{"compound": "Ga2AlAs2Sb", "space_group": "P3m1, no. 156", "system": "(11-20) face, 8.3 Å film", "method": "HSE06+D3(BJ)", "computed band gap [eV]": 1.54}
{"compound": "InGaAlSb3", "space_group": "Imm2, no. 44", "system": "(100) face, 8.9 Å film", "method": "HSE06@PBE", "computed band gap [eV]": 1.16}
{"compound": "tetragonal zirconium(IV) oxide", "system": "(100) face, 12.7 Å film", "method": "HSE06", "computed band gap [eV]": 4.89, "expt.": "bulk ZrO2 (tetragonal, P42/nmc): band gap 5.8 eV"}
{"compound": "dicalcium stannate", "space_group": "Pbam, no. 55", "system": "(010) face, 9.7 Å film", "method": "LDA", "computed band gap [eV]": 2.71, "expt.": "bulk Ca2SnO4 (Pbam): band gap 5.05 eV"}
{"compound": "cubic calcium difluoride", "system": "(111) face, 9.6 Å film", "method": "HSE06@PBE", "computed band gap [eV]": 8.64, "expt.": "bulk CaF2 (Fm-3m): band gap 12.6 eV"}
{"compound": "MgZn3F8", "space_group": "Immm, no. 71", "method": "HSE06@PBE", "computed band gap [eV]": 6.61}
{"compound": "monoclinic caustic soda", "system": "(010) face, 5.1 Å film", "method": "HSE06@PBE", "computed band gap [eV]": 4.09}
{"compound": "InAlN2", "space_group": "P3m1, no. 156", "method": "PBEsol", "computed band gap [eV]": 0.63, "expt.": "Al0.5In0.5N (alloy, wurtzite, P63mc): optical gap 2.56 eV (film, sputtered on sapphire, degenerate n-type 10^20-10^21 cm-3, Burstein-Moss shifted)"}
{"compound": "α-gallium sesquioxide", "space_group": "R-3c, no. 167", "system": "(0001) face, 9.1 Å film", "method": "revPBE", "computed band gap [eV]": 2.71, "expt.": "bulk Ga2O3 (α, corundum, R-3c): band gap 5.1 eV"}
{"compound": "chalcopyrite cadmium tin diphosphide", "space_group": "I-42d, no. 122", "system": "(110) face, 8.3 Å film", "method": "HSE06@PBE", "computed band gap [eV]": 1.57, "expt.": "bulk CdSnP2 (chalcopyrite, I-42d): band gap 1.17 eV"}
{"compound": "ScAlN2", "space_group": "C2/m, no. 12", "method": "r2SCAN", "computed band gap [eV]": 1.17}
{"compound": "titanium", "system": "(10-10) film, about 11 Å thick, with Ta for the outermost Ti", "method": "PBEsol", "computed band gap [eV]": 0.00}
{"compound": "Mo2S3Te", "system": "sheet", "method": "GLLB-SC", "computed band gap [eV]": 2.15}
{"compound": "NaBiSeTe", "space_group": "R3m", "system": "(11-20) surface, 8.7 Å film", "method": "PW91", "computed band gap [eV]": 1.38}
{"compound": "Na2HgSI", "space_group": "P4/mmm, no. 123", "method": "PBE", "computed band gap [eV]": 0.00}
{"compound": "alpha-GeSe", "space_group": "Pnma", "system": "sheet, 2 layers", "method": "LDA", "computed band gap [eV]": 0.70, "expt.": "GeSe (Pnma): band gap 1.26 eV (nanostructure, 4 layers, diffuse reflectance)"}
{"compound": "β-trisilicon tetranitride", "system": "(0001) face, 7.3 Å film", "method": "AM05", "computed band gap [eV]": 1.78, "expt.": "bulk Si3N4 (cubic spinel, Fd-3m): band gap 4.8 eV (powder, soft X-ray absorption and emission spectroscopy)"}
{"compound": "BaSrHf2O6", "space_group": "I-42m", "system": "(100) surface, 11.6 Å film", "method": "PBEsol", "computed band gap [eV]": 3.72}
{"compound": "MoPAs", "space_group": "Cmc21, no. 36", "system": "(110) face, 12.4 Å film", "method": "r2SCAN", "computed band gap [eV]": 0.00}
{"compound": "rhombohedral indium(II) selenide", "system": "sheet, 1 layer", "method": "HSE06", "computed band gap [eV]": 2.46, "expt.": "InSe (gamma, layered, R3m): optical gap 1.9 eV (few layers, 2 layers, photoluminescence)"}
{"compound": "Na3Cl2Br", "space_group": "P-6m2, no. 187", "method": "PBE", "computed band gap [eV]": 3.90}
{"compound": "RuCuAl", "space_group": "F-43m, no. 216", "method": "PBEsol", "computed band gap [eV]": 0.00}
{"compound": "Ca2Cl3Br", "space_group": "P-6m2", "system": "(11-20) surface, 11.8 Å film", "method": "PBE0@PBE", "computed band gap [eV]": 6.13}
{"compound": "MoSTe", "space_group": "P63mc, no. 186", "system": "sheet, 5 layers", "method": "HSE06", "computed band gap [eV]": 0.00}
{"compound": "BaMgC2O6", "space_group": "R-3m", "system": "(11-20) surface, 5.0 Å film", "method": "PBE0@PBE", "computed band gap [eV]": 6.52}
{"compound": "Si3Ge3N8", "space_group": "R-3m, no. 166", "method": "revPBE", "computed band gap [eV]": 1.85}
{"compound": "Ga3P2As", "space_group": "Imm2, no. 44", "system": "(100) face, 5.8 Å film", "method": "HSE06@PBE", "computed band gap [eV]": 0.93}
{"compound": "SnGeO4", "space_group": "Cmmm, no. 65", "method": "HSE06", "computed band gap [eV]": 2.78}
{"compound": "Ga2PSb", "space_group": "Pm, no. 6", "method": "SCAN", "computed band gap [eV]": 0.39}
{"compound": "Na3Li3Sb2", "space_group": "P3m1, no. 156", "system": "(11-20) face, 5.1 Å film", "method": "HSE06@PBE", "remark": "doubtful: the k-mesh, or the interpolation on it, may be too coarse", "computed band gap [eV]": 0.95}
{"compound": "ditantalum pentoxide", "space_group": "C2/m, no. 12", "method": "HSE06@PBE", "computed band gap [eV]": 3.89, "expt.": "Ta2O5 (phase not stated): band gap 3.9 eV"}
{"compound": "β-SbO2", "space_group": "C2/c", "method": "HSE06", "computed band gap [eV]": 3.39, "expt.": "SbO2 (phase not stated): optical gap 2.95 eV (UV spectroscopy)"}